Task: estimate the MACE-MPA-0 (machine-learned potential) result for PtPdGe2 (Pmn21).
Answer: bulk modulus 129 GPa

Task: estimate the PET-OMat-S (machine-learned potential) result for ScNbCo2Sb2 (R3m).
Answer: bulk modulus 136 GPa

Q: What does PET-OMat-S+D3(BJ) (machine-learned potential) give for WMoTe4 (C2/m)?
A: The bulk modulus is 52 GPa.

Task: estimate the MEAM (force field) result for Co3Cu2 (C2/m).
Answer: bulk modulus 161 GPa

Task: estimate the PET-OMat-S (machine-learned potential) result for TaNbRu2 (P2/m).
Answer: bulk modulus 232 GPa

Q: What does PBE give for GaAl5P2As4 (Cm)?
A: The bulk modulus is 71 GPa.

Task: estimate the PBE result for In3Al3P3SbAs2 (Pm).
Answer: bulk modulus 59 GPa

Task: estimate the r²SCAN result for ScInN2 (P4/mmm).
Answer: bulk modulus 198 GPa

Task: estimate the PET-OMat-S (machine-learned potential) result for YInSc3AlN6 (Cm).
Answer: bulk modulus 164 GPa

Measurements on GaN (wurtzite, P63mc) find a bulk modulus of 187 GPa (bulk material, high-pressure X-ray diffraction).
Task: estimate the r²SCAN result for zinc-blende GaN (F-43m).
Answer: bulk modulus 195 GPa

Experiment gives MgSiO3 (bridgmanite, Pnma) a bulk modulus of 246.4 GPa (adiabatic).
Task: estimate the PBE result for magnesium metasilicate (C2/m).
Answer: bulk modulus 120 GPa

Q: What does PET-MAD-S 1.6 (machine-learned potential) give for Nb4AsP3 (C2)?
A: The bulk modulus is 167 GPa.

Q: What does MACE-MPA-0 (machine-learned potential) give for SnSiO4 (Pc)?
A: The bulk modulus is 21 GPa.

When SiC (F-43m) is measured, the bulk modulus is 225 GPa (zinc blende (3C, beta), quoted earlier experiment).
Task: estimate the PBEsol result for 3C-SiC (F-43m).
Answer: bulk modulus 223 GPa

Task: estimate the rigid-ion Morse (force field) result for Sn2SiGeO8 (Immm).
Answer: bulk modulus 244 GPa

Task: estimate the SevenNet-0+D3(BJ) (machine-learned potential) result for YScTaNbO8 (P2).
Answer: bulk modulus 122 GPa